DFT results

Compound & Space group & Case & Functional & Cell volume per atom [Å3/atom] & expt. \\
\hline
CaLa2InS & P4/mmm & - & r2SCAN & 32.4 & - \\
half-Heusler lithium zinc arsenide & #216 & - & PET-OMAD-S (machine-learned potential) & 16.9 & - \\
TlLi$_2$I$_3$ & #115 & external pressure of 2 GPa & vdW-DF3-opt1 & 30.2 & - \\
Pd & Fm-3m & +0.8% biaxial strain in the (110) plane & EAM (force field) & 14.8 & unstrained Pd (Fm-3m): volume = 14.75 Å³/atom (diffraction) \\
AgIrCaBaN & #74 & - & HSE06 & 22.6 & - \\
Al$_2$Pd & #225 & - & r²SCAN+rVV10 & 17.0 & - \\
YHOSe & #11 & (001)-plane biaxial strain: -3% & r2SCAN & 16.2 & - \\
tantalum(V) nitride & #63 & (010)-plane biaxial strain: +0.75% & PET-OMAD-S (machine-learned potential) & 12.8 & unstrained Ta3N5 (Cmcm): volume = 12.73 Å³/atom (diffraction) \\